Simulation summary

We ran r2SCAN+rVV10 on monoclinic ZrSnF₆ [P2/c, No. 13] and found that its enthalpy of formation is -3.5 eV per atom.

When rhombohedral Rb₂SiAs₂F₁₂ [R-3, No. 148] is calculated with DFT-r2SCAN, the enthalpy of formation is -2.8 eV per atom.

We ran r2SCAN+rVV10 on orthorhombic YTeSe [Cmcm, No. 63] and found that its enthalpy of formation is -1.7 eV per atom.

When rhombohedral Bi₂SeCl [R-3m, No. 166] is calculated with r2SCAN+rVV10, the enthalpy of formation is -0.6 eV per atom.

We ran DFT-r2SCAN on triclinic TlPb₆S₇ [P-1, No. 2] and found that its enthalpy of formation is -0.6 eV per atom.

We ran r2SCAN+rVV10 on monoclinic CuHf₂Te₆ [Pm, No. 6] and found that its enthalpy of formation is -0.6 eV per atom.

When ThGeS [P4/nmm] is calculated with DFT-r2SCAN, the enthalpy of formation is -1.6 eV per atom.

We ran r2SCAN+D4 on trigonal BiAlTe [P3m1, No. 156] and found that its enthalpy of formation is -0.3 eV per atom.

We ran rev-vdW-DF2 on hexagonal MgGa₂Bi₂Se [P6₃/mmc, No. 194] and found that its enthalpy of formation is -0.2 eV per atom.

We ran DFT-r2SCAN on Be2ZnP2 [P-3m1] and found that its enthalpy of formation is -0.2 eV per atom.

When hexagonal In₂GaAlO₆ [P-6m2, No. 187] is calculated with DFT-r2SCAN, the enthalpy of formation is -2.3 eV per atom.

When tetragonal Na₂Ti₂As₂O [I4/mmm, No. 139] is calculated with r2SCAN+rVV10, the enthalpy of formation is -1.4 eV per atom.

We ran r2SCAN+rVV10 on Rb2Mg2Cr3O12 [P213] and found that its enthalpy of formation is -2.3 eV per atom.

We ran DFT-r2SCAN on LuZrRh2 [Fm-3m] and found that its enthalpy of formation is -0.9 eV per atom.

We ran DFT-PBEsol on BaCaHg [I4mm] and found that its enthalpy of formation is -0.4 eV per atom.

When Ti3SnC [Pm-3m] is calculated with DFT-r2SCAN, the enthalpy of formation is -0.6 eV per atom.

When cubic Ca₃MgPd [Pm-3m, No. 221] is calculated with DFT-r2SCAN, the enthalpy of formation is -0.2 eV per atom.

We ran DFT-r2SCAN on rhombohedral GaBH₄ [R3m, No. 160] and found that its enthalpy of formation is 0.1 eV per atom.

We ran r2SCAN+rVV10 on triclinic ZrTeI [P-1, No. 2] and found that its enthalpy of formation is -1.0 eV per atom.

When rhombohedral LiTlMoO₄ [R3, No. 146] is calculated with DFT-r2SCAN, the enthalpy of formation is -2.0 eV per atom.

We ran DFT-r2SCAN on tetragonal TaOCl₃ [P4₂/mnm, No. 136] and found that its enthalpy of formation is -2.0 eV per atom. Measurements on TaOCl3 (phase not stated) find a formation enthalpy of -213.3 kcal/mol, or -1.85 eV/atom (298 K).

We ran r2SCAN+rVV10 on tetragonal Ba₃GaS₄Br [I4/mcm, No. 140] and found that its enthalpy of formation is -2.1 eV per atom.

When orthorhombic BaMo₂N₄ [Pmn2₁, No. 31] is calculated with DFT-r2SCAN, the enthalpy of formation is -0.7 eV per atom.

When CaBiSbO6 [P312] is calculated with DFT-r2SCAN, the enthalpy of formation is -1.8 eV per atom.

When BaCaBe4As4 [P-3m1] is calculated with r2SCAN+rVV10, the enthalpy of formation is -0.7 eV per atom.

When KCoTiO4 [Pma2] is calculated with r2SCAN+rVV10, the enthalpy of formation is -2.4 eV per atom.

We ran r2SCAN+U on monoclinic tungsten trioxide [Cm, No. 8] and found that its enthalpy of formation is -2.2 eV per atom. Measurements on WO3 (P21/c) find a formation enthalpy of -842.9 kJ/mol.

When tetragonal CaAg₅P [P4/nmm, No. 129] is calculated with DFT-r2SCAN, the enthalpy of formation is -0.3 eV per atom.

When tetragonal Sr₂RhH₂ [I4/mmm, No. 139] is calculated with DFT-PBEsol, the enthalpy of formation is -0.5 eV per atom.

When tetragonal La₂BeN₂ [I4/mmm, No. 139] is calculated with r2SCAN+rVV10, the enthalpy of formation is -1.3 eV per atom.

When ThTc2 [P63/mmc] is calculated with DFT-r2SCAN, the enthalpy of formation is -0.1 eV per atom.

We ran DFT-r2SCAN on tetragonal CeNCl [P4/nmm, No. 129] and found that its enthalpy of formation is -2.2 eV per atom.